Task: estimate the r2SCAN+D3(BJ)-ATM result for Y<sub>3</sub>Sc<sub>3</sub>Al<sub>2</sub>N<sub>8</sub> in #160.
Answer: average volume per atom 11.7 Å³ per atom

Q: What does SevenNet-l3i5 (machine-learned potential) give for HgInSbSe in #160 (in the unit cell of CdInSbSe)?
A: The elastic constant C<sub>44</sub> is 11.85 GPa, the Hill-averaged Poisson ratio is 0.360, the v<sub>L</sub> (polycrystal) is 3.025 km/s, the speed of sound (shear waves, polycrystal) is 1.416 km/s and the Debye temperature (elastic) is 147.0 K.

Q: What does GGA-PBEsol give for caesium silver bismuth bromide double perovskite (+2.4% biaxial strain parallel to (001)) (remark: without LO-TO splitting)?
A: The highest optical phonon frequency at Γ is 171 1/cm.
In experiments on unstrained Cs2AgBiBr6 (Fm-3m), the highest zone-centre phonon is 175 cm⁻¹ (single crystal, Raman spectroscopy at 532 nm).

Task: estimate the PET-MAD-S 1.6 (machine-learned potential) result for CrFeH in #51 (+0.75% biaxial strain parallel to (100)).
Answer: average volume per atom 7.8 Å³ per atom